- HgTe in F-43m, on the lattice of CdTe: PET-OMAD-S (machine-learned potential) polycrystalline P-wave velocity 2.567 km s⁻¹, isotropic aggregate V<sub>S</sub> 1.065 km s⁻¹, Θ<sub>D</sub> (elastic) 110.4 K [lab value: unstrained HgTe (F-43m): longitudinal speed of sound = 2.76 km/s (298 K), Debye temperature = 141 K (from elastic constants, from ultrasonic elastic constants)]
- rock-salt zinc telluride: PET-OMAD-S (machine-learned potential) polycrystalline P-wave velocity 3.494 km s⁻¹, isotropic aggregate V<sub>S</sub> 1.757 km s⁻¹, Θ<sub>D</sub> (elastic) 207.3 K [lab value: ZnTe (F-43m): longitudinal speed of sound = 3.8 km/s (298 K); ZnTe (zincblende, F-43m): Debye temperature = 223 K (from elastic constants, low-temperature limit)]
- trinickel silicide in Pm-3m: MACE-MPA-0 (machine-learned potential) polycrystalline P-wave velocity 6.565 km s⁻¹, isotropic aggregate V<sub>S</sub> 3.507 km s⁻¹, Θ<sub>D</sub> (elastic) 528.1 K
- copper in Fm-3m: PET-MAD-S 1.6 (machine-learned potential) polycrystalline P-wave velocity 4.555 km s⁻¹, isotropic aggregate V<sub>S</sub> 2.195 km s⁻¹, Θ<sub>D</sub> (elastic) 325.8 K [lab value: longitudinal speed of sound = 5.01 km/s (298 K, rolled), transverse speed of sound = 2.33 km/s (annealed), Debye temperature = 310 K (fcc, approximate, temperature dependent)]
- normal spinel zinc orthostannate in Fd-3m: MACE-MPA-0 (machine-learned potential) polycrystalline P-wave velocity 5.915 km s⁻¹, isotropic aggregate V<sub>S</sub> 2.797 km s⁻¹, Θ<sub>D</sub> (elastic) 409.7 K
- rock-salt silver bromide in Fm-3m, initially in the B1 phase: GFN1-xTB (tight binding) polycrystalline P-wave velocity 3.341 km s⁻¹, isotropic aggregate V<sub>S</sub> 1.321 km s⁻¹, Θ<sub>D</sub> (elastic) 152.2 K [lab value: longitudinal speed of sound = 3.06 km/s (low temperature, LA phonon velocity near zone centre), Debye temperature = 144 K (298 K, calorimetric, fitted to room-temperature data)]
- KF in Fm-3m: MACE-MPA-0+D3(BJ) (machine-learned potential) polycrystalline P-wave velocity 4.699 km s⁻¹, isotropic aggregate V<sub>S</sub> 2.707 km s⁻¹, Θ<sub>D</sub> (elastic) 334.5 K [lab value: longitudinal speed of sound = 4.63 km/s (rock salt, polycrystal), transverse speed of sound = 2.571 km/s (rock salt, 295 K, Hill average of single-crystal constants, ultrasonic pulse), Debye temperature = 332.8 K (NaCl structure, from elastic constants, near 0 K)]
- Ba<sub>2</sub>TaTiO<sub>6</sub> in Fm-3m: MACE-MPA-0 (machine-learned potential) polycrystalline P-wave velocity 6.100 km s⁻¹, isotropic aggregate V<sub>S</sub> 3.464 km s⁻¹, Θ<sub>D</sub> (elastic) 478.6 K
- cubic BaF2 in Fm-3m: MACE-MPA-0 (machine-learned potential) polycrystalline P-wave velocity 4.297 km s⁻¹, isotropic aggregate V<sub>S</sub> 2.201 km s⁻¹, Θ<sub>D</sub> (elastic) 266.7 K [lab value: longitudinal speed of sound = 4.35 km/s (fluorite, polycrystal), transverse speed of sound = 2.284 km/s (fluorite, 298 K, Hill average, pulse superposition), Debye temperature = 294 K (CaF2 type, 298 K, diffraction, X-ray Debye-Waller factors)]
- galena (PbS) in Fm-3m: PBEsol polycrystalline P-wave velocity 3.673 km s⁻¹, isotropic aggregate V<sub>S</sub> 2.069 km s⁻¹, Θ<sub>D</sub> (elastic) 232.4 K [lab value: longitudinal speed of sound = 3450 m/s, or 3.45 km/s (300 K, ultrasonic pulse-echo), transverse speed of sound = 1910 m/s, or 1.91 km/s (NaCl type), Debye temperature = 227 K (cubic, single crystal)]
- PdRh2O4 in Fd-3m: MACE-MPA-0 (machine-learned potential) polycrystalline P-wave velocity 5.007 km s⁻¹, isotropic aggregate V<sub>S</sub> 1.385 km s⁻¹, Θ<sub>D</sub> (elastic) 204.6 K
- CuMn<sub>4</sub>FeS<sub>8</sub> in F-43m: MACE-MPA-0 (machine-learned potential) polycrystalline P-wave velocity 5.249 km s⁻¹, isotropic aggregate V<sub>S</sub> 3.043 km s⁻¹, Θ<sub>D</sub> (elastic) 397.4 K